Computed values

r2SCAN gives trigonal Ni₆PtGe₄ (space group P3m1) (strained +3% in shear between [112̄0] and [0001]) a calculated band gap of 0.00 eV.
Experimentally, Bi2Se2Te (alloy, R-3m) has a band gap of 0.25 eV (ARPES at 10-80 K). HSE06+D3(BJ) predicts that rhombohedral Bi₂Se₂Te (space group R3m) has a calculated band gap of 0.49 eV.
r2SCAN gives monoclinic RuPd₃Ge₄ (space group Pm) (+3% isotropic strain within the (001) plane) a calculated band gap of 0.00 eV.
LAK gives orthorhombic ordered Cs₀.₇₅Na₀.₂₅Te (space group Immm) (+1.6% [001] uniaxial strain, lateral dimensions fixed) a calculated band gap of 0.76 eV.
HSE06 predicts that trigonal MnPdPtO₆ (space group P312) has a calculated band gap of 2.38 eV.
LDA gives trigonal Li₂Ti₇Nb₆O₃₀ (space group P3) a calculated band gap of 2.38 eV.
PBE0@PBE gives monoclinic MgZn₂InGaO₆ (space group Pm) (+1.5% (001) biaxial strain, out-of-plane dimension fixed) (remark: doubtful: the step to a band edge, which was taken from another method's bands, may not hold here) a calculated band gap of 3.32 eV.
Experiment gives CuGaSe2 (chalcopyrite, I-42d) a band gap of 1.63 eV (298 K). HSE06 predicts that tetragonal CuGaSe₂ (space group P4₂/m) has a calculated band gap of 3.17 eV.